Calculated properties

According to DFT-PBE, Si3Ge3N8 (Pm) ((001) in-plane biaxial strain of -2.4%) has a computed band gap of 3.26 eV.
At the HSE06@PBE level, alpha-LiAlO2 ([0001] axis strained uniaxially by -1%) shows a computed direct band gap of 8.186 eV.
At the DFT-PBE level, WC-type NbN ((10-10) in-plane biaxial strain of -1.2%) shows a volume of 10.7 Å³/atom. In experiments on unstrained NbN (P-6m2), the volume is 10.44 Å³/atom (diffraction).
According to HSEsol, InGaO3 (Cm) ([010] axis strained uniaxially by -2%) (remark: doubtful: it includes the strain energy of another functional's geometry) has a total energy per atom referenced to zero strain of 0.102 meV atom⁻¹.